DFT results

## IrO2 (space group Pa-3), at 5 GPa
r2SCAN results
cell volume per atom: 9.7 A^3/atom
measured: IrO2 (P42/mnm) at ambient pressure: volume = 10.68 Å³/atom (diffraction)

## Ti4Co3 (space group R-3)
r2SCAN results
remark: doubtful
cell volume per atom: 13.8 A^3/atom

## zinc polonide (space group P63mc), +3% biaxial strain parallel to (0001)
SG4 results
cell volume per atom: 32.1 A^3/atom
measured: unstrained ZnPo (F-43m): volume = 31.39 Å³/atom (diffraction)

## bismuth indate (space group Pcca)
MS1 results
cell volume per atom: 15.9 A^3/atom
measured: BiInO3 (Pna21): volume = 13.99 Å³/atom (diffraction)

## Fe6Co (space group R-3m), under 3 GPa pressure
MEAM (force field) results
cell volume per atom: 11.5 A^3/atom

## SrPdAl (space group P-62m)
AM05 results
cell volume per atom: 21.8 A^3/atom

## Sc2Sb2Se3Te3 (space group Pm), at 2 GPa
r²SCAN+D3(BJ) results
cell volume per atom: 26.7 A^3/atom

## In2Ga2PAs3 (space group F-43m)
SCAN0 results
cell volume per atom: 24.3 A^3/atom